{"formula": "Cu₆In₆Y", "sg": "#71", "xc": "r²SCAN", "cell volume per atom [Å^3/atom]": 17.4}
{"formula": "FeGdNi₄", "sg": "#187", "xc": "r²SCAN", "cell volume per atom [Å^3/atom]": 13.8}
{"formula": "SrSbF5", "sg": "Pbcm", "xc": "r²SCAN", "cell volume per atom [Å^3/atom]": 15.5, "measured": "volume 15.55 Å³/atom (diffraction)"}
{"formula": "Mg6In2N", "sg": "P4/mmm", "xc": "PBEsol", "cell volume per atom [Å^3/atom]": 18.9}